Computed values

formula & symmetry & system & method & remark & result & experimental value \\
\hline
B11 TiAg & P4/nmm, tetragonal & Y$_{Ti}$, 1 out of 16 & PBEsol & - & average DOS within approximately ±0.4 eV of the Fermi level 0.591 states/eV per atom & - \\
Hf$_2$TaS$_3$Te$_3$ & Cm, monoclinic & 2D form, layer count 1 & HSE06+D3(BJ) & - & average DOS within approximately ±0.2 eV of the Fermi level 0.342 states/eV per atom & - \\
Ta$_3$Nb$_5$Si$_6$ & Amm2, orthorhombic & - & SevenNet-l3i5 (machine-learned potential) & - & G$_{VRH}$ 35.81 GPa; E$_{VRH}$ 100.7 GPa; frequency of the highest optical mode at Γ in the computed cell 370.0 cm⁻¹; mixing energy relative to Nb$_4$Si$_3$ and Ta$_4$Si$_3$ in the I4/mmm structure -1.839 meV/atom; Poisson's ratio (Hill) 0.407; longitudinal sound velocity v$_l$ (polycrystalline) 5.135 km s⁻¹ & - \\
corundum-type Mg4Ta2O9 & P-3c1 & - & DD-r2SCANH & - & theoretical bandgap energy 7.18 eV & - \\
Al3B5N5P3 & Cm & neutral B interstitial, 32-atom cell & r2SCAN-L & doubtful & M$_{tot}$ per cell 0.010 μ_B; largest single-site spin moment (m$_{max}$) 0.008 μ_B & - \\
(110) Ta$_3$MoN$_4$ surface & P2/m, monoclinic & 12.5 Å thick & HSE06 & - & average DOS within approximately ±0.2 eV of the Fermi level 0.299 states/eV per atom & - \\
WMoS$_4$ & P$\bar{6}$m2, hexagonal & Te$_{S}$ (next to 3 Mo), 1 out of 16 & optB86b-vdW & - & theoretical largest E$_g$ near the Fermi energy 0.850 eV; theoretical HOMO-LUMO gap 0.850 eV & undoped WMoS4 (alloy, P63/mmc): band gap 1.4 eV (photoluminescence at ambient conditions) \\
Mg$_2$Cd$_3$SeTe$_4$ & R3m, rhombohedral & - & LDA & - & average electron effective mass 0.08 m0 & - \\